Formula & Symmetry & System & measured & Functional & Remark & net spin moment [Bohr magnetons per atom] \\
\hline
Ti3Co3RuAl & C2221, #20 & - & - & EV93 & - & 0.2 \\
CaCr2In4 & I4/mmm, #139 & - & - & optB86b-vdW+SOC & not the ground state & 1.0 \\
Fe2Ni & Immm, #71 & +1% (010) biaxial strain & - & BEEF-vdW & - & 2.0 \\
ThCr2Si2-type NpCo2Si2 & - & - & - & r²SCAN & not the ground state & 0.8 \\
TiVCu & Cmmm & on the lattice of HfTiCu & - & PBEsol & - & 0.3 \\
MnSe2 & P-3m1 & spins parallel & MnSe2 (P-3m1): saturation moment per atom 1.3 μB (monolayer, film, approximate, MBE-grown on GaSe-seeded GaAs) & LDA & - & 0.9 \\
AgCo4 & I4/m, #87 & - & - & LDA & - & 1.3 \\
TiFe2Ge & Fm-3m, #225 & in the unit cell of HfFe2Ge & - & TASK & doubtful & 1.0 \\
MnB2GeO6 & R-3, #148 & FM state & - & HSE06 & - & 0.5 \\
CrFe5Pt & R3m, #160 & - & - & PBEsol & - & 1.5 \\
cubic perovskite PbVO3 & - & - & - & AM05+U & - & 0.2 \\
corundum-type vanadium sesquioxide & R-3c, #167 & - & - & mTASK & - & 0.8 \\
MnInAsSe & R3m, #160 & - & - & HSE06 & not the ground state & 1.2 \\
Sc2MnCdC & P4/mmm, #123 & in the unit cell of Sc2MnAuC & - & HSE03 & - & 0.7 \\
Sc5Co4Pb & P4/mmm, #123 & - & - & BLYP+SOC & - & 0.0 \\
iron selenide & P63/mmc, #194 & - & - & PBEsol & not the ground state & 1.2 \\
Co2Cu3Ni3 & Pm, #6 & - & - & LDA & - & 0.6 \\
wolframite-type manganese molybdate & P2/c, #13 & - & - & HSE06 & not the ground state & 0.8 \\
CsUCuSe3 & Cmcm & +1% biaxial strain in the (100) plane & - & PBEsol & - & 0.3 \\
WFe2Ni & P4/mmm, #123 & - & - & HSE06 & doubtful & 0.5 \\
Fe6InGe & P4/mmm, #123 & strained +3% in shear between [110] and [001] & - & PBEsol & - & 1.7 \\
PuRuB4 & Cmmm, #65 & +3% axial strain in the [010] direction & - & HSE06 & not the ground state & 0.8 \\
Fe3Ni & P63/mmc, #194 & at p = 8 GPa & - & vdW-DF-cx & - & 0.6 \\
La2CoCrO6 & R-3, #148 & - & - & vdW-DF-C09 & - & 0.3 \\
MoPO5 & C2/c & at 6 GPa & - & N12 & - & 0.1 \\
MnZn3Te2Se2 & Cmm2, #35 & - & - & PBEsol & not the ground state & 0.6 \\
plutonium monoantimonide & P4/mmm, #123 & - & PuSb (Fm-3m): net moment 0.335 μB/atom (by magnetisation measurements) & PBEsol & - & 2.9 \\
ilmenite nickel titanate & - & R-3 configuration, 25% heteroatomic pairs & NiTiO3 (R-3): saturation moment per atom 0.446 μB (in a saturating field, 1.5 K, pulsed-field magnetisation) & PBEsol & - & 0.4 \\
Ag2FeCuP2O8 & P-4, #81 & in the unit cell of Ag2FeCuAs2O8 & - & r²SCAN & - & 0.4 \\
Ru3Co & Pmm2, #25 & - & - & LDA & - & 0.0 \\
Ir2Co5 & R-3m, #166 & - & - & PBEsol & - & 1.2 \\
Fe5Co2Ni & I4/mmm, #139 & -2% (001) biaxial strain & - & PBEsol & - & 2.2 \\